First-principles data

r2SCAN run on rhombohedral Nb6Co7 (#166), lattice fixed to that of Nb6Pd7 finished: density of states within about 0.4 eV of the Fermi level = 1.088 states/eV per atom, spin polarisation near the Fermi level = -8.89 %, largest spin moment on one atom = 2.092 μB
HSE06 run on Y3Pt4As4 (Immm) finished: density of states within about 0.4 eV of the Fermi level = 0.261 states/eV per atom
LDA run on orthorhombic TiW (#65) finished: density of states within about 0.4 eV of the Fermi level = 1.280 states/eV per atom
PBEsol run on tetragonal CsTlRuBr6 (#131) finished: density of states within about 0.4 eV of the Fermi level = 0.475 states/eV per atom, spin polarisation near the Fermi level = -73.27 %, largest spin moment on one atom = 1.338 μB, energy relative to the F-43m order = -3.270 meV/atom
MS0 run on cubic CrAu3 (#221), FM configuration finished: density of states within about 0.4 eV of the Fermi level = 0.420 states/eV per atom, spin polarisation near the Fermi level = 17.28 %, largest spin moment on one atom = 3.870 μB
HSE06 run on monoclinic SnZn2SeS2 (#12), lattice fixed to that of SnNi2SeS2 finished: density of states within about 0.4 eV of the Fermi level = 0.078 states/eV per atom
r2SCAN+SOC run on hexagonal Sc3SnO2 (#194), strained +1.5% in shear between [0001] and [1-100] finished: density of states within about 0.4 eV of the Fermi level = 0.460 states/eV per atom
PBEsol+SOC run on NbCuNi (Pma2) finished: density of states within about 0.4 eV of the Fermi level = 1.325 states/eV per atom
LDA run on cubic FeCr2S4 (iron chromium sulfide) (#227), uniaxial [001] strain of +1% finished: density of states within about 0.4 eV of the Fermi level = 0.616 states/eV per atom, spin polarisation near the Fermi level = 72.42 %, largest spin moment on one atom = 2.608 μB [measured: FeCr2S4 (Fd-3m): ordered moment = 4.2 μB (for Fe, at 4.2 K, by neutron diffraction, on a powder)]
PBEsol run on trigonal Ga3Al5N7P (#156) finished: density of states within about 0.4 eV of the Fermi level = 0.066 states/eV per atom
optPBE-vdW run on rhombohedral Ag8In3Sn (#160) finished: density of states within about 0.4 eV of the Fermi level = 0.379 states/eV per atom
r2SCAN run on triclinic Ti2VTe4 (#2), +2.4% (001) biaxial strain, out-of-plane dimension fixed finished: density of states within about 0.4 eV of the Fermi level = 0.430 states/eV per atom, spin polarisation near the Fermi level = 79.90 %, largest spin moment on one atom = 2.589 μB
mTASK run on trigonal MoSn3S8 (#156) finished: density of states within about 0.4 eV of the Fermi level = 0.175 states/eV per atom
PBEsol run on rhombohedral W6Cu7 (#166) finished: density of states within about 0.4 eV of the Fermi level = 0.721 states/eV per atom
optPBE-vdW run on Nb2CoIrNi8 (P-4m2) finished: density of states within about 0.4 eV of the Fermi level = 1.049 states/eV per atom, spin polarisation near the Fermi level = -24.88 %, largest spin moment on one atom = 1.426 μB
HSE06 run on Ni3Pd (I4/mmm), no spin finished: density of states within about 0.4 eV of the Fermi level = 0.983 states/eV per atom, energy relative to the ferromagnetic start = 548.2 meV per Ni atom
HSE06 run on orthorhombic HfZr3Mo2Si4 (#71) finished: density of states within about 0.4 eV of the Fermi level = 0.274 states/eV per atom
PBEsol run on orthorhombic Ba2Co3P3 (#71) finished: density of states within about 0.4 eV of the Fermi level = 0.876 states/eV per atom, spin polarisation near the Fermi level = -8.22 %, largest spin moment on one atom = 0.841 μB
r2SCAN run on rhombohedral Sc8AsP3Te4 (#166), lattice fixed to that of Sc8AsP3Se4 finished: density of states within about 0.4 eV of the Fermi level = 0.375 states/eV per atom
r2SCAN run on orthorhombic Ge2Si11C (#44), +0.8% biaxial strain parallel to (100) finished: density of states within about 0.4 eV of the Fermi level = 0.040 states/eV per atom, energy relative to the unstrained cell = 1.656 meV/atom, mean in-plane stress, positive in tension = 1.755 GPa
r2SCAN run on trigonal Hf2Ni4ZnGa (#164) finished: density of states within about 0.4 eV of the Fermi level = 0.557 states/eV per atom
r2SCAN run on trigonal TiMo2Si3C6 (#156) (remark: doubtful: the average over energy may be far from the value at the Fermi level itself, and can even change the other way) finished: density of states within about 0.4 eV of the Fermi level = 0.375 states/eV per atom
r2SCAN run on monoclinic La4Bi3Te (#13), +1% (100) biaxial strain, out-of-plane dimension fixed finished: density of states within about 0.4 eV of the Fermi level = 0.364 states/eV per atom, energy relative to the unstrained cell = 2.626 meV/atom, mean in-plane stress, positive in tension = 1.130 GPa
PBEsol run on trigonal Sr3Sc2ZrO9 (#164) finished: density of states within about 0.4 eV of the Fermi level = 0.728 states/eV per atom